Computed values

Crystal  Space group  System  Theory  Average volume per atom [Å3/atom]  observed
trigonal tellurium  P3121  +1.5% uniaxial strain along [11-20]  PBE+D3(BJ)  32  unstrained Te (P3221): volume = 33.77 Å³/atom (diffraction)
MoPt9  P-6m2  -  PET-MAD-S 1.6 (machine-learned potential)  15  -
AlMoCo6  P-6m2  +0.8% biaxial strain in the (11-20) plane  EAM (force field)  12  -
In3Al5Sb8  P3m1  -  r2SCAN  32  -
In2Ga2P3As  Pmm2  -  PBEsol  23  -
Hf2Ti2CN3  R3m  +2% biaxial strain in the (0001) plane  PBE  11  -
Cd2Zn2SeSTe2  P3m1  -  PBEsol  27  -
PbGe2C  P3m1  -  rev-vdW-DF2  20  -
Au4InAs  F-43m  -  PBEsol  19  -
ordered W0.5Mo0.5O3  P4cc  -0.75% biaxial strain in the (001) plane  r2SCAN  13  -
YScO3  R32  -  r2SCAN  13  -
In4GaSb5  Imm2  -1.2% uniaxial strain along [001]  PET-OMAD-S (machine-learned potential)  33  -
NiAg2Zn  P4/mmm  -  AM05  14  -
NaLiP2Se4  Cm  -  PBEsol  22  -
HgZn2Sn3P6  P-4m2  +2% biaxial strain in the (110) plane  PBE  25  -
ordered Ta0.5Nb0.5Ru3  P4/mmm  -  r2SCAN  15  -